Calculated properties

Crystal  Symmetry  Case  Method  Remark  IP [eV]  experiment
Sc2Zr2O7  C2/m  (0 0 1) slab, terminated by half a layer of Sc over 2 O, from the bulk band edges  HSE06  -  7.40  -
ottemannite Sn2S3  -  (1 0 1) slab, terminated by Sn over half a layer of S and 2 S, from the bulk band edges  HSE06  -  5.04  Sn2S3 (Pnma): ionisation energy 4.66 eV (single crystal, XPS valence band edge and secondary electron cutoff)
W(PO4)F  C2/c  (110) surface, ending in half a plane of W over F, from the bulk band edges  HSE06  -  6.59  -
ZnHfN2  I41/amd  (101) surface, ending in ZnN over HfN, from the bulk band edges  r²SCAN  -  4.77  -
Ag3FeF8  P1  (1 1 0) slab, terminated by Ag over F, from the bulk band edges  HSE06  -  7.78  -
CoSi3P3  P21  (0 0 1) slab, terminated by Si over SiP, from the bulk band edges  r²SCAN  -  5.30  -
RbBaTaS4  Pnma  (001) surface, ending in Ba over 2 S, from the bulk band edges  HSE06  -  5.34  -
In3(PO4)2  I-43d  (1 1 0) slab, terminated by half a layer of O over O (out of PO3), half a layer of In2P2O4, PO2 (out of PO3), half a layer of O and In4O2, from the bulk band edges  HSE06  -  8.09  -
scheelite-type LiScF4  -  (1 0 1) slab, terminated by F over Li, from the bulk band edges  HSE06  -  10.81  -
rhombohedral Cr2S3  R-3  (0001) slab, terminated by half a layer of Cr over 3 S, from the bulk band edges  HSE06  -  5.20  -
double perovskite Sr2YSbO6  -  (0 1 0) slab, terminated by O over O and SrO, from the bulk band edges  r²SCAN  -  6.61  -
RuSi4P4  P1  (1 0 1) slab, terminated by half a layer of P over P and Si, from the bulk band edges  HSE06  -  6.22  -
Zn3BeTe4  I-42m  (1 0 2) slab, terminated by Te over Zn3BeTe2, from the bulk band edges  r²SCAN+rVV10  -  5.40  -
PtP2O6  Pmna  (0 1 0) slab, terminated by half a layer of Pt over 2 O, from the bulk band edges  HSE06  -  8.52  -
Ag2HgGeTe4  I-4  (1 1 2) slab, terminated by Te over Ag2HgGe, from the bulk band edges  HSE06  -  6.04  -
cubic ZrOS  -  (1 1 0) slab, terminated by S over ZrOS, from the bulk band edges  r²SCAN  -  6.65  -
MnPtTeO6  P-31c  (0001) slab, terminated by half a layer of Mn over 3 O, from the bulk band edges  r²SCAN+U  -  6.47  -
wurtzite BeTe  -  (11-20) slab, terminated by BeTe over BeTe, from the bulk band edges  HSE06  -  5.51  -
KInP2O7  P21/c  (1 1 0) slab, terminated by O over half a layer of K2O2 and K, from the bulk band edges  r²SCAN  -  7.17  -
scheelite-type RbReO4  -  (1 1 2) slab, terminated by O over O and O, from the bulk band edges  HSE06  -  8.74  -
Ba2HfSnO6  Fm-3m  (100) surface, ending in HfSnO4 over Ba2O2, from the bulk band edges  r²SCAN  -  6.05  -
C8H11NO7  P-1  (1-10) surface, ending in HO over O, from the bulk band edges  r²SCAN+rVV10  -  5.91  -
KSmS2  R-3m  (0001) slab, terminated by half a layer of K over S, from the bulk band edges  HSE06  4f levels left out  2.68  -
CuAl3P2Se2  P-4m2  (0 0 1) slab, terminated by half a layer of Cu over Se, from the bulk band edges  HSE06  -  5.42  -